- wurtzite GaAs in P63mc: DFT-PBE average volume per atom 24 Å³/atom [experiment: GaAs (F-43m): volume = 22.59 Å³/atom (diffraction)]
- CuS in P63mc: r2SCAN+D3(BJ) average volume per atom 17 Å³/atom [experiment: CuS (P63/mmc): volume = 17.01 Å³/atom (diffraction)]
- Li2HgGeO4 in C222_1, [010] axis strained uniaxially by +1.5%: DFT-PBE average volume per atom 13 Å³/atom
- ZrSi<sub>2</sub>O<sub>6</sub> in C222, No. 21, at p = 1.5 GPa: rigid-ion Morse (force field) average volume per atom 17 Å³/atom
- ordered WS<sub>1.75</sub>Se<sub>0.25</sub> in P3m1, No. 156, +2.4% isotropic strain within the (0001) plane: PET-OMat-S+D3(BJ) (machine-learned potential) average volume per atom 19 Å³/atom
- Cs<sub>4</sub>PdNiBi<sub>4</sub> in C2/m, No. 12: PET-OMat-S (machine-learned potential) average volume per atom 42 Å³/atom
- FeCoPtNi in Pmm2, No. 25, uniaxial [010] strain of +1.6%: EAM (force field) average volume per atom 12 Å³/atom
- TlScF<sub>4</sub> in P4/mmm, No. 123: DFT (LDA) average volume per atom 17 Å³/atom
- Ru in Im-3m, No. 229: DFT-PBE average volume per atom 14 Å³/atom [experiment: Ru (P63/mmc): volume = 13.55 Å³/atom (diffraction)]
- Pt4SiGe3 in Pm, +1% biaxial strain in the (100) plane: DFT-r2SCAN average volume per atom 16 Å³/atom
- In<sub>3</sub>NAs<sub>2</sub> in Imm2, No. 44, +3% isotropic strain within the (001) plane: DFT-PBEsol average volume per atom 24 Å³/atom
- Sb2AlAs3 in I-4m2: DFT-PBE average volume per atom 29 Å³/atom